Simulation summary

At the DFT (PBEsol) level, K4PtNiH4 in P4/mmm, no. 123 shows a bulk modulus B0 of 19 GPa.
According to PET-MAD-S 1.6 (machine-learned potential), InMo3 in Fm-3m has a bulk modulus B0 of 205 GPa.
According to MACE-MPA-0 (machine-learned potential), B2 CoAl in Pm-3m, no. 221 (at the lattice parameters of CoFe) has a bulk modulus B0 of 182 GPa. Experimentally, unstrained CoAl (Pm-3m) has a bulk modulus of 162 GPa.
According to MACE-MPA-0 (machine-learned potential), FePtNi2 in P3m1 has a bulk modulus B0 of 195 GPa.
According to DFT (PBE), W2MoN3 in P-6m2, no. 187 has a bulk modulus B0 of 351 GPa.
According to PET-OMAD-S (machine-learned potential), LaSc3N4 in Cmmm, no. 65 has a bulk modulus B0 of 168 GPa.
According to PET-OMat-S (machine-learned potential), ordered Ga0.5Al0.5Ru in Fm-3m, no. 225 (at the lattice parameters of GaNi2Al) has a bulk modulus B0 of 347 GPa.
According to PET-OMat-S (machine-learned potential), CoRuAl2 in P4/mmm, no. 123 has a bulk modulus B0 of 180 GPa.
At the GFN1-xTB (tight binding) level, fcc Ag shows a bulk modulus B0 of 113 GPa. In experiments on it, the bulk modulus is 100 GPa (fcc, commercial purity).
According to DFT-LDA, Na3ClI2 in P-3m1, no. 164 has a bulk modulus B0 of 25 GPa.
At the SevenNet-0 (machine-learned potential) level, RuCoNiAl6 in P3m1 shows a bulk modulus B0 of 123 GPa.
According to PET-OMat-S (machine-learned potential), MgZnO2 in I-42d has a bulk modulus B0 of 120 GPa.
At the GFN1-xTB (tight binding) level, Ga3P2As in I-4m2, no. 119 shows a bulk modulus B0 of 65 GPa.
At the PET-MAD-S 1.6 (machine-learned potential) level, LiAgCl2 in R-3m, no. 166 shows a bulk modulus B0 of 39 GPa.
At the MACE-MPA-0 (machine-learned potential) level, ordered Mg1.5Zn0.5SiO4 in R-3m, no. 166 shows a bulk modulus B0 of 165 GPa.
At the PET-MAD-S 1.6 (machine-learned potential) level, LaRu2Cd2B in P4/mmm, no. 123 shows a bulk modulus B0 of 128 GPa.
According to r2SCAN meta-GGA, ordered Ge0.125Si0.875 in Pm, no. 6 (at the lattice parameters of PbSi7) has a bulk modulus B0 of 65 GPa.
At the WC level, ordered Cd0.4Zn0.6S0.6Se0.4 in R3m, no. 160 shows a bulk modulus B0 of 60 GPa.
At the PET-OMat-S (machine-learned potential) level, LaBiFe2O6 in R3, no. 146 shows a bulk modulus B0 of 120 GPa.
According to PET-OMat-S (machine-learned potential), Au4NiAgSn6 in P3m1, no. 156 has a bulk modulus B0 of 70 GPa.
According to PET-OMAD-S (machine-learned potential), ordered InP0.5As0.5 in P3m1, no. 156 has a bulk modulus B0 of 59 GPa.
According to MACE-MPA-0 (machine-learned potential), ordered Mg0.5Zn0.5SiO3 in R3, no. 146 has a bulk modulus B0 of 179 GPa.
At the PET-MAD-S 1.6 (machine-learned potential) level, rock-salt LaN in Fm-3m, no. 225 shows a bulk modulus B0 of 136 GPa. When it is measured, the bulk modulus is 135.5 GPa (powder, high-pressure XRD).
At the DFT (PBEsol) level, ordered TaAs0.5P0.5 in Imm2, no. 44 shows a bulk modulus B0 of 205 GPa.